{"formula": "ferroelectric LiNbO3", "case": "+1.2% (11-20) biaxial strain", "xc": "HSE06@PBE", "calculated Eg (direct) [eV]": 5.427, "measured": "unstrained LiNbO3 (R3c): smallest direct gap 3.9 eV (single crystal, 298 K, direct transition)"}
{"formula": "MgCdSn2As4", "sg": "I-4", "xc": "mBJ", "calculated Eg (direct) [eV]": 0.848}
{"formula": "Mg5ZnO6", "sg": "P31m", "case": "external pressure of 10 GPa", "xc": "optB88-vdW", "calculated Eg (direct) [eV]": 3.236}
{"formula": "zinc-blende AlN", "case": "-1% (111) biaxial strain", "xc": "PBE", "calculated Eg (direct) [eV]": 4.041, "measured": "AlN (F-43m): smallest direct gap 5.93 eV (film, spectroscopic ellipsometry)"}
{"formula": "ordered In0.75Ga0.25Te", "case": "isolated sheet, biaxially strained in plane by +1.5%", "xc": "HSE06", "calculated Eg (direct) [eV]": 1.726}
{"formula": "HgZnSe2", "sg": "P3m1", "xc": "HSE06", "calculated Eg (direct) [eV]": 0.622}
{"formula": "Pb2HfSnO6", "sg": "P4mm", "xc": "PBE", "calculated Eg (direct) [eV]": 2.650}
{"formula": "ZnTe", "sg": "P63mc", "case": "+0.5% uniaxial strain along [0001]", "xc": "r2SCANh", "calculated Eg (direct) [eV]": 2.497, "measured": "unstrained ZnTe (F-43m): band gap 2.39 eV (2 K)"}
{"formula": "MoSSe", "sg": "P-6m2", "case": "external pressure of 1 GPa", "xc": "optB88-vdW", "calculated Eg (direct) [eV]": 0.928}
{"formula": "alpha-BiFeO3", "case": "(0001) in-plane biaxial strain of +2.25%, no out-of-plane cell relaxation", "xc": "HSE06", "calculated Eg (direct) [eV]": 3.292, "largest atomic spin magnetic moment [Bohr magnetons]": 4.129, "measured": "unstrained BiFeO3 (R3c): ordered moment 3.75 μB (for Fe)"}
{"formula": "CaAg2GeO4", "sg": "I-42m", "case": "+0.8% axial strain in the [100] direction", "xc": "PBE", "calculated Eg (direct) [eV]": 0.458}
{"formula": "Sr2TiSnO6", "sg": "Pmm2", "xc": "HSE06+D3(BJ)-ATM", "calculated Eg (direct) [eV]": 4.428}
{"formula": "rock-salt SnTe", "xc": "HSE03", "remark": "doubtful: the gap is so narrow that the bands may be crossed or inverted", "calculated Eg (direct) [eV]": 0.130, "measured": "band gap 0.3 eV (rock-salt, 0 K, direct)"}
{"formula": "GeSi2O6", "sg": "C2", "case": "-0.75% (001) biaxial strain", "xc": "PBE0@PBE", "calculated Eg (direct) [eV]": 7.482}
{"formula": "ordered WS1.5Se0.5", "case": "isolated sheet", "xc": "HSE06", "calculated Eg (direct) [eV]": 2.227}
{"formula": "19H-SiC", "xc": "HSE06@PBE", "calculated Eg (direct) [eV]": 4.152, "measured": "SiC (cubic, F-43m): smallest direct gap 6.0 eV (300 K)"}